Computed values

LDA gives H<sub>i</sub><sup>0</sup> in hexagonal SnC (P6<sub>3</sub>mc, No. 186) (supercell of 32 atoms, under tin-rich conditions) (remark: doubtful: it includes the strain energy of another functional's geometry) a formation enthalpy of 1.70 eV.
PBEsol predicts that the (100) surface of In5As4Sb (I-4m2) (6.6 Å film) has a computed minimum direct energy gap of 0.658 eV.
AM05 predicts that luzonite-type InGa3P4 (P-43m) has a mixing energy relative to GaP and InP in the F-43m structure of 21.53 meV atom⁻¹.
PBEsol predicts that Fe2P-type Pt2Ge (P-62m) has an electronic density of states near the Fermi level (within about 0.4 eV) of 0.232 states/eV per atom.
HSE06@PBE gives Ge<sub>Si</sub> in orthorhombic ZnSiN<sub>2</sub> (substituted fraction x = 1/8) a computed largest gap near E<sub>F</sub> of 4.514 eV and a computed energy gap between occupied and unoccupied states of 4.514 eV.
HSE06@PBE predicts that a (11-20) slab of trigonal Ga<sub>2</sub>AlSb<sub>3</sub> (P3m1, No. 156) (4.4 Å thick layer) has a computed minimum direct energy gap of 1.831 eV.
r2SCAN predicts that zinc-blende BeSe (F-43m) has a direction-averaged optical dielectric constant of 5.570, a static refractive index n(0) averaged over directions of 2.360 and a birefringence (n<sub>e</sub> − n<sub>o</sub>) of 0.000. In the lab, it shows an electronic permittivity of 6.1.
PBE predicts that Va<sub>In</sub><sup>0</sup> in cubic InBTeF<sub>4</sub> (F-43m, No. 216) (28-atom simulation cell, with respect to the elemental phases) has a formation enthalpy of 2.59 eV.